First-principles data

Hg4Zn2SeTe5 (Cm, monoclinic) / PET-MAD-S 1.6 (machine-learned potential) / G_VRH 15.94 GPa / aggregate Young's modulus Y (VRH) 42.50 GPa / Poisson's ratio (Voigt–Reuss–Hill average) 0.333 / polycrystalline longitudinal elastic wave velocity v_l 2.988 km/s / transverse acoustic velocity v_T in polycrystalline form 1.495 km/s / Debye temperature from elastic constants 157.2 K
ZrTiS2 (Pmma) / SevenNet-l3i5 (machine-learned potential) / average volume per atom 16.5 Å3/atom
ScNbCo4 (F-43m, cubic) / TM / E_form -0.19 eV/atom
Pd2AlSn (P2_1/c, monoclinic), -0.8% uniaxial strain along [001] / r2SCAN+D3(BJ)-ATM / electronic DOS in a window of about ±0.4 eV centered on the Fermi energy 0.258 states/eV per atom / strain energy per atom 0.408 meV atom⁻¹ / σ_uniaxial (tensile > 0) -0.894 GPa
VTe2 (Pnnm, orthorhombic) / PBEsol (remark: not the ground state) / average volume per atom 22.8 Å3/atom [measured: VTe2 (C2/m): volume 24.47 Å³/atom (diffraction)]
TiNbCu4Al2 (P4/mmm), +2% biaxial strain in the (001) plane / vdW-DF-cx (remark: doubtful) / net magnetic moment μ 0.09 μ_B/atom
cubic perovskite KTaO3, started as Pm-3m / r2SCAN / average volume per atom 12.8 Å3/atom [measured: volume 12.69 Å³/atom (298 K, diffraction)]
Cd3ZnS3Te (P3m1, trigonal), at 4 GPa / SG4 / average volume per atom 23.9 Å3/atom
In4N2AsSb (Pmm2, orthorhombic) / PET-OMAD-S (machine-learned potential) / bulk modulus B 75 GPa
ilmenite-type ZnGeO3 (R-3, rhombohedral), +0.75% shear strain between [0001] and [1-100] / AK13 / conduction-band effective mass 0.30 m₀
KLaZrSnO6 (I-4, tetragonal), +2% biaxial strain in the (110) plane / r2SCAN (remark: doubtful) / conduction-band effective mass 0.75 m₀
L12 VRh3 / HSE06 / E_form -0.50 eV/atom
Ti5MoRu4 (P4/mmm, tetragonal), +1.5% shear strain between [001] and [110] / r2SCAN / electronic DOS in a window of about ±0.2 eV centered on the Fermi energy 0.494 states/eV per atom / strain energy per atom 0.716 meV atom⁻¹ / τ 1.106 GPa
Na4LiI5 (R-3m, rhombohedral) / PBEsol / average volume per atom 31.4 Å3/atom
Sn7S2Se2Te3 (R-3m), -2.4% biaxial strain in the (0001) plane / PBEsol / average volume per atom 26.8 Å3/atom
Zn3Hg3S4Te2 (P3m1, trigonal) / r2SCAN / a 4.118 Å / lattice parameter c 20.91 Å / volumetric mass density 6.388 g/cm3 / average nearest-neighbour interatomic distance 2.491 Å